Computed values

YZrB$_4$ [#47]; PBEsol; volume per atom: 10.9 Å³ per atom
half-Heusler MgCuSn; TPSS; volume per atom: 19.8 Å³ per atom; vs experiment: volume 20.09 Å³/atom (diffraction)
lithium azide (LiN$_3$) [#166]; SevenNet-l3i5 (machine-learned potential); volume per atom: 11.6 Å³ per atom
hcp silver, +0.5% biaxial strain in the (0001) plane; EAM (force field); volume per atom: 17.2 Å³ per atom; vs experiment: unstrained Ag (P63/mmc): volume 17.81 Å³/atom (diffraction)
rhombohedral lanthanum aluminate; PBEsol; volume per atom: 10.8 Å³ per atom; vs experiment: volume 10.85 Å³/atom (diffraction)
BN [F-43m], -0.5% biaxial strain in the (111) plane; PW91; volume per atom: 5.9 Å³ per atom; vs experiment: unstrained BN (F-43m): volume 5.91 Å³/atom (diffraction)
face-centered cubic iridium; PBE; volume per atom: 14.5 Å³ per atom; vs experiment: volume 14.15 Å³/atom (diffraction)
TaSiC2 [P-4m2]; PET-OMAD-S (machine-learned potential); volume per atom: 12.2 Å³ per atom
antiperovskite Sc$_3$InB; PET-OMAD-S (machine-learned potential); volume per atom: 19.9 Å³ per atom; vs experiment: volume 18.96 Å³/atom (diffraction)
tetragonal BaNi$_2$As$_2$; optB86b-vdW; volume per atom: 19.8 Å³ per atom
face-centered cubic palladium, at 10 GPa; PBEsol; volume per atom: 13.9 Å³ per atom; vs experiment: Pd (Fm-3m) at ambient pressure: volume 14.71 Å³/atom (diffraction)
rock-salt scandium arsenide, at 2 GPa; PBE; volume per atom: 20.2 Å³ per atom; vs experiment: ScAs (Fm-3m) at ambient pressure: volume 20.39 Å³/atom (diffraction)
C15 ZrZn$_2$, -3% uniaxial strain along [001]; LDA; volume per atom: 15.4 Å³ per atom; vs experiment: unstrained ZrZn2 (Fd-3m): volume 16.86 Å³/atom (diffraction)
Au2S [Pn-3m]; PET-MAD-S 1.6 (machine-learned potential); volume per atom: 24.8 Å³ per atom; vs experiment: volume 21.09 Å³/atom (diffraction)
TiWN2 [P-6m2]; PBEsol; volume per atom: 9.8 Å³ per atom
AgPN$_2$ [#122]; PBE; volume per atom: 11.3 Å³ per atom